anatase titania (space group I41/amd, #141), +4.5% biaxial strain in (110), no Poisson relaxation / GFN1-xTB (tight binding) / calculated energy gap: 1.7 eV [experiment: unstrained TiO2 (anatase, I41/amd): band gap 3.15 eV]
zinc-blende ZnO, (001)-plane biaxial strain: -1.2% / GGA-PBEsol / calculated energy gap: 0.6 eV [experiment: unstrained ZnO (zinc blende, F-43m): band gap 3.27 eV]
LiC (space group Immm), +0.8% biaxial strain in the (001) plane / r²SCAN / calculated energy gap: 3.7 eV
Zn2SSe (space group P-4m2, #115) / PBE0@PBE / calculated energy gap: 3.5 eV
B1 strontia / TPSS / calculated energy gap: 3.4 eV [experiment: band gap 5.7 eV]
Pb3STe2 (space group P-3m1, #164) / GGA-PBE / calculated energy gap: 0.6 eV
cubic perovskite CsHgF3 (space group Pm-3m) / HSE06@PBE / calculated energy gap: 2.6 eV
delafossite CuScO2 (space group R-3m) / LDA / calculated energy gap: 2.2 eV [experiment: optical gap 3.88 eV (3-layer polytype, powder, UV-vis absorption spectra)]
rock-salt lithium chloride (space group Fm-3m, #225), (001)-plane biaxial strain: +1.2% / GW (G0W0 from LDA) / calculated energy gap: 9.1 eV [experiment: unstrained LiCl (NaCl structure, Fm-3m): band gap 9.4 eV]
potassium fluoride (space group Fm-3m, #225) / HSE06@PBE / calculated energy gap: 8.4 eV [experiment: band gap 10.7 eV (rocksalt)]
Au (space group Fm-3m), at 4 GPa / GGA-PBE / calculated energy gap: 0.0 eV [experiment: Au (Fm-3m) at ambient pressure: band gap 0 eV (a metal, no gap)]
zinc-blende cadmium telluride, (001)-plane biaxial strain: +1% / B3LYP / calculated energy gap: 1.8 eV [experiment: unstrained CdTe (F-43m): band gap 1.5 eV (bulk)]